Experimentally, ZnGeN2 (Pna21) has a volume of 11.40 Å³/atom (diffraction). When ZnGeN2 (P21/c) is calculated with PET-OMat-S (machine-learned potential), the volume is 12.4 Å³ per atom.

We ran PBEsol on PtNiGeSi (P21) (+3% biaxial strain in the (100) plane) and found that its lattice constant a is 4.759 Å, its lattice constant b is 4.681 Å, its lattice constant c is 5.170 Å, its density is 10.41 g/cm³, its mean distance to the nearest neighbour is 2.409 Å and its shortest distance from Ge to its first shell of neighbours is 2.415 Å.

When orthorhombic Co₂Mn₂N (Cmmm) (shear strain of +1.5% between the [010] and [100] directions) is calculated with PBEsol, the largest spin moment on one atom is 2.068 μB.

In experiments on TiO2 (rutile, P42/mnm) at ambient pressure, the highest zone-centre phonon is 24.78 THz (B2g mode, Raman scattering). When tetragonal titania (TiO₂) (P4₂/nmc) (P = 2 GPa) is calculated with MACE-MPA-0+D3(BJ) (machine-learned potential) (remark: without LO-TO splitting), the highest zone-center phonon frequency is 608 cm⁻¹.

When rhombohedral silver tantalate (AgTaO₃) (R3̄c) (uniaxial strain ε = -1.5% along [0001]) is calculated with revTPSS, the mean electron effective mass is 0.45 electron masses.

When trigonal Ge₅Si₇ (P3m1) is calculated with revPBE, the hole mass (harmonic mean over directions) is 0.130 m_e.

When CrMo3N2 (C2/m) is calculated with PET-OMat-S (machine-learned potential) (remark: without LO-TO splitting), the highest zone-center phonon frequency is 614 cm⁻¹.

When tetragonal HfO₄W (I4̄m2) is calculated with PET-OMat-S (machine-learned potential) (remark: doubtful: it relaxed to a cell whose proportions differ from the given one's by over 8%), the volume is 14.0 Å³ per atom.

We ran PBEsol on orthorhombic GaKOSe (Pmm2) and found that its density of states within about 0.2 eV of the Fermi level is 0.208 states/eV per atom and its mean Fermi velocity is 3.952 10⁵ m/s.

We ran PBE on orthorhombic BaHfO₆SrZr (Pmmm) (shear strain of +1.5% between the [001] and [010] directions) (remark: doubtful: the cells may differ in a second way, such as a distortion that only some of them made, so their differences needn't come from the stated change) and found that its mean electron effective mass is 0.48 electron masses.

We ran PBEsol on a freestanding sheet of BrPZn₂ (remark: doubtful) and found that its ionization potential is 4.01 eV.

We ran optB86b-vdW on trigonal N₆Nb₂Ta₃V (P3) (biaxial ε∥ = +1.2%, (0001) plane) and found that its computed band gap is 0.00 eV.

We ran RPBE on tetragonal IrMnTi₂ (P4/mmm) and found that its mean Fermi velocity is 3.419 10⁵ m/s.

We ran PBE on a freestanding sheet of BiInSb₄Se₆Te₃ (isotropic in-plane strain of +1.2%) and found that its hole mass (harmonic mean over directions) is 0.597 m_e.

When hexagonal diplatinum silicide (Pt₂Si) (P6₃/mmc) is calculated with PBEsol (remark: doubtful: it relaxed to a cell whose proportions differ from the given one's by over 8%), the density of states within about 0.2 eV of the Fermi level is 0.473 states/eV per atom.

As measured, FeNi (alloy, Fm-3m) has an ordered moment of 2.6 μB (for Fe, neutron diffuse scattering). We ran r²SCAN on orthorhombic FeNi (Pmmn) and found that its density of states within about 0.2 eV of the Fermi level is 0.718 states/eV per atom, its mean Fermi velocity is 3.458 10⁵ m/s, its spin polarisation near the Fermi level is -61.93 % and its largest spin moment on one atom is 2.820 μB.